Calculated properties

rigid-ion Morse (force field) predicts that Ba2ZrTiO6 (P4/mmm) (-1.5% uniaxial strain along [001], other dimensions held) has an energy relative to the unstrained cell of 3.153 meV/atom and a uniaxial stress, positive in tension of -5.002 GPa.

r2SCAN meta-GGA gives a two-dimensional crystal of SnMoSe4 a density of states within about 0.2 eV of the Fermi level of 0.349 states/eV per atom.

DFT (PBE) predicts that TiNbMoSi6 (P2) (remark: doubtful: it includes the strain energy of another functional's geometry) has an energy of formation of -0.53 eV per atom.

DFT (PBE) gives wurtzite InSb (P63mc) (+3% biaxial strain in the (11-20) plane) a volume of 38.1 Å³ per atom. Experiment gives unstrained InSb (F-43m) a volume of 33.85 Å³/atom (diffraction).

r2SCAN+D3(BJ)-ATM gives LuNaSSe (I4_1md) a lowest optical phonon at the zone centre (negative if imaginary) of 62.50 cm⁻¹, a mean electronic relative permittivity of 5.611 and a long-wavelength refractive index (mean over directions) of 2.369.

HSE06@PBE gives ordered Hg0.25Zn0.75S (Pm) (ε_biax = +3% in the (010) plane) a calculated smallest direct gap of 1.826 eV.

DFT (PBE) gives Cr5Ga2B3 (R-3m) a lattice constant a of 2.908 Å and a lattice constant c of 45.05 Å.

rigid-ion Morse (force field) gives ordered Sn0.25Si0.75O2 (R3m) a lowest optical phonon at the zone centre (negative if imaginary) of -170.1 cm⁻¹.

TPSS predicts that MoNi3Ge2Si2 (Pm) (remark: doubtful: it includes the strain energy of another functional's geometry) has an energy of formation of -0.24 eV per atom.

TPSS gives Co2NiIn (I4/mmm) a net moment of 0.79 μB per atom.

Vashishta (force field) predicts that beta-tridymite SiO2 (P63/mmc) (+0.8% uniaxial strain along [0001]) (remark: without LO-TO splitting) has a top optical phonon of 560 cm⁻¹. Experiment gives unstrained SiO2 (rutile (stishovite), P42/mnm) a highest zone-centre phonon of 967 cm⁻¹ (Raman scattering).

DFT (PBE) gives Nb3Cr8Al (R3m) a net moment of 0.00 μB per atom.

DFT (PBEsol) gives Mn2PtNi5 (Pmmm) (+2% uniaxial strain parallel to [100]) a net moment of 1.17 μB per atom.

r2SCAN meta-GGA gives ordered SnS0.5Te0.5 (P4/mmm) (at 2 GPa) (remark: without LO-TO splitting) a top optical phonon of 111 cm⁻¹.

r2SCAN meta-GGA predicts that Ba3SrNb2O9 (P6_3/mmc) (ε_biax = -0.75% in the (0001) plane) has a lattice constant a of 5.976 Å, a lattice constant c of 16.00 Å, a density of 5.564 g/cm³, a mean distance to the nearest neighbour of 2.155 Å, a shortest distance from Sr to its first shell of neighbours of 2.431 Å and a longest distance from Sr to its first shell of neighbours of 2.431 Å. When unstrained Ba3SrNb2O9 (P63/mmc) is measured, a = 6.064, c = 15.38 Å (diffraction).

HSE06 hybrid DFT predicts that strontium hafnate (SrHfO3) (R3m) (using the SrTiO3 cell parameters) has a calculated band gap of 5.63 eV. When unstrained SrHfO3 (cubic perovskite, Pm-3m) is measured, the band gap is 6.1 eV.